DFT results

DFT (r2SCAN) predicts that the Se 3d core level of 2H-WSe2 (P63/mmc) (reference: 2H-NbSe2, in space group 194) has an electron binding energy with the valence band edge Ev taken as zero of 54.19 eV, a core-level shift (CLS) of 1.09 eV, a ΔBE (initial-state contribution) of 0.65 eV and a core-level shift due to final-state effects of 0.44 eV. DFT (r2SCAN) gives KHoS₂ (R3̄m) (remark: 4f levels left out) a phonon-induced slope of Eg(T) at 300 K without thermal expansion of -0.43 meV/K, an electron-phonon zero-point renormalization of the band gap (fixed lattice) of -161 meV and an electron-phonon renormalization of the band gap at 300 K (fixed lattice) of -236 meV. r2SCAN with spin–orbit coupling gives conduction-band electrons in La₃SbO₇ (Cmcm) a S at carrier concentration 1e+18 cm⁻³ and T = 900 K of -590 uV/K, a S at carrier concentration 1e+19 cm⁻³ and T = 900 K of -393 uV/K, a S at carrier concentration 1e+20 cm⁻³ and T = 900 K of -204 uV/K and a S at carrier concentration 1e+21 cm⁻³ and T = 900 K of -60 uV/K. DFT (r2SCAN) predicts that Ho₅S₇ (C2/m) has an electron–phonon coupling constant λ of 0.26, a relative contribution of the three lowest phonon branches to λ of 8 %, a superconducting Tc without 4f moments of 0.00 K, a SC transition temperature including gap anisotropy in the absence of 4f moments of 0.00 K, a renormalized Sommerfeld coefficient γ0(1 + λep) of 3.9 mJ/(K² mol of formula units) and a density of states at the Fermi level for both spins of 0.11 per eV per atom. HSE06 with spin–orbit coupling predicts that conduction-band electrons in Ag₂HgGeSeS₃ (Cm) has a (S²σ/τ)_max at T = 300 K of 1.5 ×10¹⁰ W/(m K² s), a (S²σ/τ)_max at T = 600 K of 4.0 ×10¹⁰ W/(m K² s) and a (S²σ/τ)_max at T = 900 K of 7.3 ×10¹⁰ W/(m K² s). DFT (r2SCAN) predicts that NaCaAsO₄ (Pnma) (T/K = 300) has a phonon frequency at 50% of cumulative κ_lat (grain size 100 nm) of 74 cm-1 and a phonon frequency at 90% of cumulative κ_lat (grain size 100 nm) of 157 cm-1. r2SCAN and HSE06 gives KNp(SO₄)₂ (P1̄) a frequency of the most intense IR-active phonon of 1146 cm-1, an absolute infrared intensity of the most intense band of 2043 km/mol, an infrared intensity sum of 7728 km/mol and an ωLO,max of 1256 cm-1. r2SCAN+rVV10 predicts that KAuSe2 (P4/mbm) has a V/N of 26.9 Å^3/atom. Experimentally, KAuSe2 (P4/mbm) has a volume of 27.16 Å³/atom (diffraction).